Computed values

Q: What does GGA-PBEsol give for Au1 Sn1 Sr2 in Amm2?
A: The bulk modulus B_0 is 37 GPa.

Q: What does r²SCAN give for Ba1 Gd2 Se3 in C2/m?
A: The theoretical band gap is 0.00 eV.

Q: What does GGA-PBEsol give for Cr1 N2 Ti1 in Cm?
A: The calculated density is 5.997 g/cm³, the mean distance to the closest neighbouring atom is 2.031 angstrom, the unit cell dimension a is 4.907 angstrom, the cell length b is 2.893 angstrom, the lattice parameter c is 5.242 angstrom and the conventional unit cell angle β is 107.9 degrees.

Q: What does M11 give for At2 Cl1 Y1 in R3m?
A: The theoretical band gap is 7.40 eV.

Task: estimate the r²SCAN result for Ag1 Al8 Ir1 Ni6 in Cmmm (remark: doubtful: it includes the strain energy of another functional's geometry).
Answer: heat of formation -0.64 eV atom⁻¹

In the lab, CuCN2 (Cmcm) shows a volume of 10.86 Å³/atom (diffraction).
Q: What does r²SCAN give for CuCN2 in R-3m?
A: The cell volume per atom is 10.1 A^3/atom.

Task: estimate the PET-MAD-S 1.6+D3(BJ) (machine-learned potential) result for Cl1 Ga1 S1 in P3m1.
Answer: energy difference ΔE with respect to the R3m phase -0.93 meV per atom

Task: estimate the GGA-PBEsol result for Al1 Co3 Ru3 in R3m (ε_[0001] = -1.2%, uniaxial) (remark: not the ground state).
Answer: net magnetic moment μ 0.53 μB/atom